AlCu [P4/mmm], +2.25% biaxial strain in the (001) plane
functional: PBEsol
lowest optical phonon at the zone centre (negative if imaginary): 234.4 cm⁻¹

Fe4Ta2O9 [P-3c1], -1.5% biaxial strain in the (0001) plane
functional: PBE
lattice constant a: 5.133 Å
lattice constant c: 14.57 Å
density: 7.285 g/cm³
mean distance to the nearest neighbour: 1.986 Å
shortest distance from Ta to its first shell of neighbours: 1.920 Å
longest distance from Ta to its first shell of neighbours: 2.137 Å
expt.: unstrained Fe4Ta2O9 (trigonal corundum-derived, P-3c1): a = 5.232, c = 14.238 Å (296 K, powder XRD)

YSc2InN4 [I-4m2], uniaxial [110] strain of -0.8%
functional: PBEsol
hole mass (harmonic mean over directions): 0.363 m_e
energy relative to the unstrained cell: 0.832 meV/atom
uniaxial stress, positive in tension: -2.546 GPa

WGeO4 [Pnna], +0.5% (010) biaxial strain
functional: r²SCAN
lattice constant a: 5.574 Å
lattice constant b: 11.39 Å
lattice constant c: 5.012 Å
density: 6.689 g/cm³
mean distance to the nearest neighbour: 1.864 Å
shortest distance from W to its first shell of neighbours: 1.805 Å

ScInN2 [C2/c]
functional: PBE
hole mass (harmonic mean over directions): 0.711 m_e
energy relative to the C2/m order: -1.904 meV/atom

Ba2SrTi3O9 [Cmmm], under 10 GPa
functional: PBEsol
longest distance from Ti to its first shell of neighbours: 1.963 Å
change in volume: -4.812 %

MgZnO2 [Cm], +1.2% uniaxial strain along [010]
functional: PBE
electron effective mass: 0.26 m_e

MgCu2SnTe4 [I-4], uniaxial [001] strain of -0.5%
functional: MACE-MPA-0+D3(BJ) (machine-learned potential)
energy relative to the unstrained cell: 0.048 meV/atom
uniaxial stress, positive in tension: -0.105 GPa